Simulation summary

* Pb3SnSe3Te [R3m], -3% (0001) biaxial strain: LDA average volume per atom 27.1 Å³/atom
* MgCu2SbS4 [I-42m]: r2SCAN average volume per atom 21.3 Å³/atom
* Rh2ZnGa [P4/mmm]: LDA average volume per atom 12.9 Å³/atom
* ScLiGaAl [Pmmm]: r2SCAN+SOC average volume per atom 17.2 Å³/atom
* Ir2Ni [P-3m1], -2% uniaxial strain along [11-20]: r2SCAN average volume per atom 13.0 Å³/atom
* LuTaN2 [P6_3/mmc]: PBEsol average volume per atom 11.3 Å³/atom
* BaAsSi [P-6m2]: rev-vdW-DF2 average volume per atom 28.3 Å³/atom
* YSc2Rh3Ni6 [C2/m]: PET-OMat-S (machine-learned potential) average volume per atom 14.1 Å³/atom
* Pt3TeS2Se3 [P3m1]: rVV10 average volume per atom 21.6 Å³/atom
* TiNb2WP4 [Pmm2]: r2SCAN average volume per atom 15.4 Å³/atom
* Nb2Al [P6_3/mmc]: r2SCAN average volume per atom 17.2 Å³/atom
* SrZrO3 [Imma]: r2SCAN average volume per atom 14.0 Å³/atom [expt.: SrZrO3 (Pnma): volume = 13.79 Å³/atom (diffraction)]
* Ti2CO [P-3m1]: LDA average volume per atom 9.5 Å³/atom
* CuAgZnSiSTe3 [P1]: HISS average volume per atom 25.7 Å³/atom
* RbYIn2F6 [R3], under 3 GPa pressure: r2SCAN average volume per atom 18.4 Å³/atom
* Y2MoO6 [I-42m]: PET-OMat-S (machine-learned potential) average volume per atom 14.4 Å³/atom [expt.: Y2MoO6 (C2/c): volume = 12.70 Å³/atom (diffraction)]
* RbKLiRhH6 [P3m1]: r2SCAN+D3(BJ)-ATM+SOC average volume per atom 14.1 Å³/atom
* BePbSSe [R3m]: PBEsol average volume per atom 24.2 Å³/atom
* vacancy-ordered double perovskite Rb2PdCl6 [Fm-3m]: SevenNet-l3i5+D3(BJ) (machine-learned potential) average volume per atom 27.0 Å³/atom [expt.: volume = 27.69 Å³/atom (diffraction)]
* ZrAlB4 [Pmma], m/n superlattice, m = 2, n = 2: r2SCAN average volume per atom 9.4 Å³/atom
* La2ZnSn [Pmm2]: PBEsol (remark: doubtful: two programs disagree under PBEsol) average volume per atom 27.5 Å³/atom
* TiSi3C4 [Amm2], -1% (001) biaxial strain: r2SCAN average volume per atom 10.9 Å³/atom
* cubic Ti2C: r2SCAN average volume per atom 13.3 Å³/atom
* ordered MgSe0.5Te0.5 [P3m1]: PBEsol average volume per atom 29.6 Å³/atom
* 4H-SiC, -3.6% (0001) biaxial strain: GFN1-xTB (tight binding) average volume per atom 10.7 Å³/atom [expt.: unstrained SiC (51-layer polytype, R3m): volume = 10.34 Å³/atom (diffraction)]
* Sc2CoAg [P4/mmm], under 3 GPa pressure: MACE-MPA-0 (machine-learned potential) average volume per atom 17.2 Å³/atom
* Pd2Si [Fm-3m]: PBEsol average volume per atom 15.1 Å³/atom [expt.: Pd2Si (P-62m): volume = 13.94 Å³/atom (diffraction)]
* ordered Ge0.5Si0.5O2 [Cmmm]: r2SCAN+rVV10 average volume per atom 8.6 Å³/atom
* NiAg3In2 [P-3m1]: HISS average volume per atom 17.4 Å³/atom
* BaCu2GeS3Se [P1], +1% (100) biaxial strain: PET-OMat-S (machine-learned potential) (remark: doubtful: this method may have relaxed the cell to another structure than the given one) average volume per atom 24.7 Å³/atom
* Mg4GeSe5 [I4/m]: r2SCAN average volume per atom 21.0 Å³/atom
* Ca3S2Te [P-3m1]: r2SCAN average volume per atom 26.1 Å³/atom